Q: What does vdW-DF-C09 give for a (110) slab of zinc-blende GaP (9.6 Å film)?
A: The calculated smallest direct gap is 1.636 eV.
Measurements on bulk GaP (F-43m) find a smallest direct gap of 2.78 eV (E0 end point of the alloy series).

Q: What does r²SCAN give for a tantalum-on-zirconium substitution (site 1 of 2) in HfZr₃O₈ in I4̄2m (1 in 12)?
A: The substitution energy is 3.4 eV.

Q: What does GGA-PBEsol give for the (110) surface of B2 PdAl in Pm-3m (10.8 Å film)?
A: The density of states within about 0.2 eV of the Fermi level is 0.338 states/eV per atom.

Q: What does r2SCAN+D3(BJ) give for a 2D form of In₂SeS in R3m (1 layer)?
A: The mean distance to the nearest neighbour is 2.583 Å, the height between the outermost atoms is 5.232 Å and the lattice constant a is 3.940 Å.

Q: What does LDA give for a neutral Cu interstitial in SnSi7 in Cmm2 (24-atom cell) (remark: doubtful)?
A: The net spin moment of the cell is 0.003 μB and the largest spin moment on one atom is 0.000 μB.

Q: What does GGA-PBEsol give for a (001) slab of GeSiO₄ in P4̄2₁m (16.7 Å film)?
A: The surface energy is 2.7 J/m².

Task: estimate the BLYP result for a sheet of α-SnO in P4/nmm (4 layers).
Answer: electron affinity 3.6 eV
As measured, SnO (P4/nmm) has an electron affinity of 3.8 eV (printed film about 4 nm thick, UPS).

Task: estimate the LDA result for a neutral tin-on-silicon antisite defect (next to 1 Si and 3 Sn) in SnSi₄C in P3m1 (under -1.6% of biaxial strain in the (0001) plane (on the ordered crystal's own axes), 24-atom cell, from the pure elements) (remark: doubtful: it includes the strain energy of another functional's geometry).
Answer: defect formation energy 0.5 eV

Task: estimate the LAK result for a neutral O interstitial in RuB2 in Pmmn (24-atom cell).
Answer: density of states within about 0.4 eV of the Fermi level 0.229 states/eV per atom

Q: What does GGA-PBE give for a neutral nickel-on-manganese antisite defect in MnFeNi in I4mm (54-atom cell)?
A: The mean outward shift of the defect site's first shell of neighbours is -0.011 Å and the largest shift of a host atom is 0.053 Å.

Q: What does PBE+D3(BJ) give for a 2D form of MoReS₄ in Pm (1 layer)?
A: The mean distance to the nearest neighbour is 2.389 Å, the height between the outermost atoms is 3.310 Å, the lattice constant a is 3.097 Å and the lattice constant b is 5.488 Å.

Q: What does HSE06 give for a (010) slab of In₂GaAlP₄ in Cm (10.0 Å film)?
A: The electron affinity is 4.0 eV.